Li2MoO3(TeO3) (P2_1/c), based on the r2SCAN crystal structure; G0W0@r2SCAN, plus r2SCAN's shift by spin-orbit coupling; calculated least direct gap: 5.26 eV
Sr2YTaO6 (P21/c); DFT-r2SCAN (remark: of the electrons alone, at long wavelengths); refractive index: 2.01; birefringence: 0.00999
tetraboron carbide (B4C) (Cm); BEEF-vdW; lattice constant a: 8.778 Å; lattice constant b: 5.609 Å; lattice constant c: 5.060 Å; cell angle β: 118.84 degrees
rhombohedral elemental antimony (R-3m); revPBE; longitudinal speed of sound: 2.98 km/s; transverse speed of sound: 1.80 km/s; Debye temperature: 174 K; vs experiment: longitudinal speed of sound = 3.14 km/s (298 K), transverse speed of sound = 1800 m/s, or 1.8 km/s (295 K), Debye temperature = 200 K (0 to 300 K, approximate value)
spinel zinc gallium oxide (Fd-3m); DFT-HSE06; bulk modulus: 196 GPa; vs experiment: bulk modulus = 233 GPa (spinel)
thulium orthophosphate (TmPO4) (I4_1/amd); revPBE+D3; bulk modulus: 152 GPa; vs experiment: bulk modulus = 144 GPa (zircon, 300 K, high-pressure XRD)
CuFeS2 (I-42d); DFT-r2SCAN; formation energy: -0.54 eV per atom; vs experiment: formation enthalpy = -193.6 kJ/mol, or -0.5016 eV/atom (298.15 K)
defect chalcopyrite HgIn2Te4 (I-4); DFT-PBEsol; lattice constant a: 6.249 Å; lattice constant c: 12.347 Å; vs experiment: a = 6.186, c = 12.37 Å (defect chalcopyrite (uncertain), 298 K)
monoclinic gallium(II) telluride (C2/m); vdW-DF3-opt2; volume: 30.3 Å³ per atom; vs experiment: volume = 29.94 Å³/atom (diffraction)
Na3WO4Cl (P4/nmm), on the r2SCAN structure; PBE0; calculated least direct gap: 7.05 eV
inverse spinel NiFe2O4 (Imma); r2SCAN+U (remark: without LO-TO splitting); highest zone-center phonon: 701 cm⁻¹; vs experiment: NiFe2O4 (spinel, Fd-3m): highest zone-centre phonon = 700 cm⁻¹ (powder, Raman)
dipotassium peroxide (K2O2) (Cmce); r2SCAN+D3; formation energy: -1.24 eV per atom; vs experiment: formation enthalpy = -494.1 kJ/mol, or -1.28 eV/atom (298.15 K)
tetragonal caesium superoxide; DFT (LDA); magnetic moment: 0.33 μB per atom
yttrium dialuminide (YAl2) (Fd-3m); RPBE; volume: 20.8 Å³ per atom
RbOs2O6 (Fd-3m); MS2; volume: 14.4 Å³ per atom; vs experiment: volume = 14.37 Å³/atom (300 K, diffraction)
CsCl-type ScPt; DFT-PBEsol; formation energy: -1.21 eV per atom; vs experiment: formation enthalpy = -209.6 kJ/mol
monoclinic potassium hexafluoroyttrate; DFT-r2SCAN; calculated least direct gap: 7.51 eV
tetragonal CsPb2Br5; BLYP; isotropic shear modulus: 3.41 GPa; isotropic Young's modulus: 8.84 GPa; isotropic Poisson's ratio: 0.298; elastic constant C11: 12.9 GPa; elastic constant C12: 11.1 GPa; elastic constant C13: 2.9 GPa
cesium tin triiodide (CsSnI3) (Pnma); DFT-HSE06 (remark: it relaxed far from the starting structure); calculated band gap: 1.09 eV
layered perovskite Sr2RuO4 (I4/mmm); revPBE (remark: in its own antiferromagnetic order); magnetic moment: 0.00 μB per atom
perovskite rubidium manganese trifluoride; r2SCAN0; spin moment of Mn: 4.29 μB
YCo3B2 (P6/mmm); r2SCANh; spin moment of Co: 0.98 μB
natrotantite (Na2Ta4O11); HSE06+D3; calculated band gap: 5.15 eV; vs experiment: band gap = 4.3 eV (powder)
hcp magnesium metal; vdW-DF2 (remark: without LO-TO splitting); highest zone-center phonon: 232 cm⁻¹; vs experiment: highest zone-centre phonon = 7.23 THz (hcp, 290 K, Γ3+ mode, from force-constant fit to measured phonon data)